Calculated properties

We ran DFT (PBEsol) on MnZrO3 (R-3) (on the lattice of MnTiO3) and found that its total magnetic moment per atom is 0.00 μB per atom.
When rhombohedral ordered Si0.5Ge0.25Sn0.25 (R3m, No. 160) is calculated with DFT (PBEsol), the electronic DOS in a window of about ±0.2 eV centered on the Fermi energy is 0.069 states/eV per atom.
We ran PBE+U on K2In2Cr2O7 (P-3m1) and found that its E_form is -1.72 eV/atom.
We ran r²SCAN+D3(BJ) on 2H-lead iodide (-0.75% biaxial strain parallel to (0001)) and found that its computed E_g (direct) is 2.648 eV. As measured, unstrained PbI2 (P-3m1) has a band gap of 2.32 eV (298 K, direct).
We ran DFT (PBE) on LaCu2InO4 (C2/m) (-1% biaxial strain in the (001) plane) and found that its unit-cell parameter a is 11.57 Å, its cell length b is 3.607 Å, its c lattice constant is 6.309 Å, its mass density is 5.683 g/cm3, its average distance from each atom to its closest neighbor is 1.940 Å and its shortest In nearest-neighbour distance is 2.200 Å.
We ran DFT (PBE) on hexagonal TiCrSb (P-62m, No. 189) and found that its electronic DOS in a window of about ±0.2 eV centered on the Fermi energy is 0.884 states/eV per atom, its DOS spin polarization near E_F is -7.29 % and its maximum site-projected spin moment is 2.216 Bohr magnetons.
When In2ScN3 (Cmc21) is calculated with DFT (PBE), the electron effective mass is 0.38 m0.
When tetragonal LuNi4P2 (P42/mnm, No. 136) (+1.5% biaxial strain parallel to (100)) is calculated with r2SCAN meta-GGA, the computed bandgap energy is 0.00 eV. As measured, unstrained LuNi4P2 (P42/mnm) has a band gap of 0 eV (a metal, no gap).
We ran MACE-MPA-0+D3(BJ) (machine-learned potential) on monoclinic ZrPtS4 (P2/m, No. 10) (+6.75% shear deformation between [010] and [001]) and found that its E_strain is 6.585 meV per atom and its shear stress τ is 1.537 GPa.
We ran DFT (PBE) on monoclinic Sn3WO8 (P2, No. 3) and found that its E_form is -1.66 eV/atom.
When trigonal ordered Cd0.5Mg0.5Te (P3m1, No. 156) (+0.8% biaxial strain parallel to (0001)) is calculated with PBE+D3(BJ), the electron effective mass is 0.12 m0.
When Mg8Gd3CuZn6 (P-62m) is calculated with PBE+U, the E_form is -0.15 eV/atom.
When Ge5SiN8 (I-4) is calculated with DFT (PBEsol), the E_form is -0.31 eV/atom.
We ran rSCAN on hexagonal Cr4GaAlC2 (P-6m2, No. 187) (-0.5% biaxial strain parallel to (0001)) and found that its computed bandgap energy is 0.00 eV.
When γ-copper(I) bromide (F-43m, No. 216) is calculated with DFT (PBE) (remark: without LO-TO splitting), the highest optical phonon frequency at Γ is 119 1/cm. In experiments on it, the highest zone-centre phonon is 138 cm⁻¹ (single crystal, 80 K, Raman).
We ran DFT (PBE) on tetragonal Sr2ZrRuO6 (I4/m, No. 87) (uniaxial [001] strain of +0.8%) and found that its electronic DOS in a window of about ±0.2 eV centered on the Fermi energy is 0.258 states/eV per atom, its DOS spin polarization near E_F is -97.49 % and its maximum site-projected spin moment is 1.334 Bohr magnetons.
We ran DFT (PBE) on defect chalcopyrite cadmium indium telluride (uniaxial [001] strain of +1.6%) and found that its electron effective mass is 0.09 m0. Experiment gives unstrained CdIn2Te4 (I-4) an electron mass of 0.15 m_e (approximate, thermoelectric power).
When tetragonal Y2CH2 (I-4m2, No. 119) is calculated with r2SCAN meta-GGA, the hole effective mass (harmonic mean over directions) is 0.472 m0.
When tetragonal MgGaAlSe4 (I-4, No. 82) (under 2 GPa) is calculated with PET-MAD-S 1.6+D3(BJ) (machine-learned potential), the mean atomic volume is 23.9 Å3/atom.
We ran PET-OMat-S+D3(BJ) (machine-learned potential) on 2H-WSSe (P63mc) (remark: without LO-TO splitting) and found that its highest optical phonon frequency at Γ is 419 1/cm. As measured, WSSe (Janus 2H-type monolayer, P3m1) has a highest zone-centre phonon of 420 cm⁻¹ (monolayer, 298 K, Raman).
When hexagonal tin dioxide (SnO2) (P63/mmc, No. 194) is calculated with DFT (PBEsol), the electron effective mass is 0.25 m0. Experiment gives SnO2 (P42/mnm) an electron mass of 0.3 m_e (density-of-states).
When LiIrAu (Imma) (-3.6% uniaxial strain along [100]) is calculated with DFT (PBEsol), the mean atomic volume is 16.9 Å3/atom.
We ran PBE+U on monoclinic Cr4Sn2O9F2 (C2/m, No. 12) and found that its total magnetic moment per atom is 0.47 μB per atom.
We ran DFT (PBEsol) on orthorhombic InGaSTe (Pmn21, No. 31) (uniaxial [100] strain of -1.5%) and found that its mean atomic volume is 25.0 Å3/atom.
We ran r2SCAN meta-GGA on orthorhombic CoAuSn8 (C222, No. 21) and found that its electronic DOS in a window of about ±0.2 eV centered on the Fermi energy is 0.352 states/eV per atom.
When anti-Ruddlesden–Popper Ca4As2O (I4/mmm, No. 139) (uniaxial [001] strain of +1%) is calculated with MACE-MPA-0 (machine-learned potential), the E_strain is 0.610 meV per atom and the σ (uniaxial, tension positive) is 0.834 GPa.
When orthorhombic PdAuSn8 (C222, No. 21) (under 2 GPa) is calculated with DFT (PBE), the mean atomic volume is 24.8 Å3/atom.
We ran DFT (PBEsol) on hexagonal rhenium trioxide (ReO3) (P6322, No. 182) (+3% biaxial strain parallel to (0001)) and found that its out-of-plane strain normal to (0001) is -2.104 %.
We ran HSE06@PBE on Hf2Sn2S7Se (Cm) (+2% biaxial strain in the (001) plane, other dimensions held) and found that its computed bandgap energy is 0.97 eV.
We ran DFT (PBEsol) on orthorhombic WNbO4 (Cmmm, No. 65) (+4.5% (001) biaxial strain, out-of-plane dimension fixed) and found that its lowest Γ-point phonon frequency excluding acoustic modes (imaginary reported as negative) is 149.3 1/cm.
We ran DFT (PBEsol) on mullite-type Bi2Al4O9 (+1% biaxial strain parallel to (001)) and found that its computed E_g (direct) is 2.732 eV.
We ran DFT-LDA on YAl3N4 (Pm-3m) and found that its mass density is 4.652 g/cm3, its average distance from each atom to its closest neighbor is 2.160 Å, its unit-cell parameter a is 4.320 Å and its mean distance d_avg of the 6 nearest atoms from the Al site is 2.160 Å.